Calculated properties

- monoclinic Ta3NbO10 (Pm, no. 6), ε_biax = +4.5% in the (100) plane: PET-OMAD-S (machine-learned potential) mean atomic volume 14.6 Å³/atom
- trigonal HgZnSTe (P3m1, no. 156), ε_biax = -0.75% in the (0001) plane: Stillinger-Weber (force field) mean atomic volume 26.4 Å³/atom
- monoclinic Ga6PAs2Sb3 (Pm, no. 6): PET-MAD-S 1.6 (machine-learned potential) mean atomic volume 25.2 Å³/atom
- tetragonal Ba2HgCdO4 (P4/mmm, no. 123): PET-OMat-S (machine-learned potential) mean atomic volume 21.8 Å³/atom
- rocksalt LaAs: r2SCAN mean atomic volume 29.8 Å³/atom; vs lab value: volume = 28.72 Å³/atom (diffraction)
- GeSi11 (Cm), -2.4% biaxial strain in the (001) plane: MACE-MPA-0 (machine-learned potential) mean atomic volume 20.2 Å³/atom
- tetragonal VTiCN (P4/mmm, no. 123): LDA mean atomic volume 8.9 Å³/atom
- orthorhombic Ti2Mo2CN (Imm2, no. 44), ε_biax = -0.8% in the (100) plane: PET-OMat-S (machine-learned potential) mean atomic volume 12.5 Å³/atom
- KCuH3 (I4/mcm), +2.4% uniaxial strain along [110]: PBEsol mean atomic volume 11.1 Å³/atom
- cubic Cs2AgBiBr6 (Fm-3m, no. 225), uniaxially strained by -1.5% along [111]: PET-MAD-S 1.6 (machine-learned potential) mean atomic volume 36.2 Å³/atom
- trigonal Ga6AsN5 (P31m, no. 157): PBE mean atomic volume 13.3 Å³/atom
- trigonal SrAl2Si2 (P-3m1, no. 164): rSCAN mean atomic volume 22.5 Å³/atom